Calculations on Ba2CaSb2 in P-3m1 with LDA yield a volume of 38 Å³ per atom. With PBEsol, we obtain for TaNiTi2 in P4/mmm a volume of 15 Å³ per atom. Calculations on MgYAg2 in Fm-3m with r2SCAN yield a volume of 21 Å³ per atom. With PBEsol, we obtain for RbYSeTe in R3m a hole mass (harmonic mean over directions) of 0.359 m_e, a shear modulus (Hill average) of 20.87 GPa, a Young's modulus (Hill average) of 52.06 GPa, an elastic constant C11 of 64.66 GPa and an elastic constant C12 of 18.01 GPa. Calculations on ZnIn4As4S in R3m with r2SCAN yield a volume of 27 Å³ per atom. Experiment gives unstrained VPt (P4/mmm) a volume of 14.08 Å³/atom (diffraction). With HSE06, we obtain for L10 VPt ((100)-plane biaxial strain: +4.5%) a volume of 15 Å³ per atom. Calculations on Zr3SSe5 in P3m1 (+2% biaxial strain parallel to (0001), zero out-of-plane strain) with HSE06+D3(BJ) yield a computed band gap of 0.8 eV. Calculations on TiGeO4 in I-4m2 with r2SCAN yield an energy of formation of -2.6 eV per atom.